First-principles data

With HSE06 hybrid DFT, we obtain for Ga4Al3PAs6 (space group R3m) (on the lattice of In4Al3PAs6) a calculated smallest direct gap of 0.876 eV.
Calculations on GdZn5 (space group P6/mmm) with PBEsol+SOC yield an electronic density of states near the Fermi level (within about 0.2 eV) of 0.452 states/eV per atom, a maximum site-projected spin moment of 6.749 Bohr magnetons and a highest atom-resolved orbital moment mL in absolute value of 0.107 Bohr magnetons.
With PET-OMat-S (machine-learned potential), we obtain for W2FePt9 (space group P4/mmm, no. 123) a bulk modulus of 239 GPa.
With TM, we obtain for La2NP (space group P4/nmm, no. 129) (external pressure of 2 GPa) an atomic volume of 23.1 Å³/atom.
With HISS, we obtain for Y3FeGa5 (space group P-62m) (remark: doubtful) an atomic volume of 19.8 Å³/atom.
With r2SCAN meta-GGA, we obtain for MgCd4Zn3S8 (space group P3m1, no. 156) (+1.6% [0001] uniaxial strain, lateral dimensions fixed) an effective mass of electrons of 0.19 m_e.
Calculations on Cd4Bi3SbO14 (space group C2/m, no. 12) with SevenNet-l3i5 (machine-learned potential) yield a bulk modulus of 117 GPa.
Calculations on MnCuCoAl (space group F-43m, no. 216) with DFT (PBEsol) yield a lowest zone-centre optic mode frequency (negative when imaginary) of 178.2 1/cm.
Calculations on ordered Mg0.375Hg0.625S (space group R3m, no. 160) with PBEsol+D3(BJ) yield a calculated smallest direct gap of 0.469 eV.
Calculations on FePt2Zn (space group P4/mmm) with r2SCAN meta-GGA yield a magnetic moment per atom of 0.92 μB per atom.
With HSE06 hybrid DFT, we obtain for Mg2ZnCdO4 (space group C2/m, no. 12) (lattice parameters set to Mg2ZnGeO4 values) a calculated energy band gap of 3.49 eV.
With HSE06 hybrid DFT, we obtain for Sr4TaSbN2O6 (space group Amm2) a calculated energy band gap of 4.04 eV.
Calculations on CaV2O4 (space group Fd-3m, no. 227) with HSE06 hybrid DFT yield a maximum site-projected spin moment of 1.879 Bohr magnetons. When CaV2O4 (low-temperature monoclinic distorted CaFe2O4 type, P21/c) is measured, the ordered moment is 1.3 μB (single crystal, for V, 4.2 K, zero-field 51V NMR).
Calculations on FeBi2F8 (space group C2/m, no. 12) ((001)-plane biaxial strain: +1%) with r2SCAN+rVV10 yield a calculated energy band gap of 0.96 eV.
Calculations on Hf2TaSi2Ge (space group Cmmm, no. 65) with r2SCAN+SOC yield a formation energy of -0.36 eV per atom.
Calculations on MnPd2Al (space group P4/mmm, no. 123) with DFT-LDA (remark: not the ground state) yield an atomic volume of 13.7 Å³/atom.
Calculations on Pd3Co3Pt2Ni2 (space group P4mm, no. 99) (lattice parameters set to Fe3Co3Pt2Ni2 values) with DFT (PBEsol) yield a magnetic moment per atom of 0.58 μB per atom.
Calculations on C6H14N2 (space group P21/c, no. 14) (+2.25% (001) biaxial strain, out-of-plane dimension fixed) with r2SCAN+D3(BJ) yield a calculated smallest direct gap of 4.913 eV.
With r2SCAN meta-GGA, we obtain for Ti2V2Si2C (space group Cm, no. 8) (external pressure of 12 GPa) an atomic volume of 12.4 Å³/atom.
Calculations on C32H22CuN8O4S4 (space group P1, no. 1) with r2SCAN+D3(BJ) yield a maximum site-projected spin moment of 0.375 Bohr magnetons.
Calculations on Ru3Co (space group Immm) (on the lattice of Fe3Co) with DFT (PBEsol) yield a magnetic moment per atom of 0.24 μB per atom.
Calculations on CuSc4MnSe8 (space group R3m, no. 160) with r2SCAN+rVV10 yield a magnetic moment per atom of 0.29 μB per atom.
With r2SCAN meta-GGA, we obtain for CaTl2Po4 (space group I4/mmm, no. 139) a calculated energy band gap of 0.00 eV.
With HSE06 hybrid DFT, we obtain for BiNbO4 (space group Cmc21) an a of 3.892 angstrom, a lattice constant b of 15.15 angstrom, a cell length c of 5.659 angstrom, a density ρ of 7.282 g/cc, a mean NN distance of 2.000 angstrom and a shortest center-to-vertex distance in the O coordination polyhedron of 1.832 angstrom. When BiNbO4 (phase not stated) is measured, the density is 7.297 g/cm³ (from XRD lattice parameters).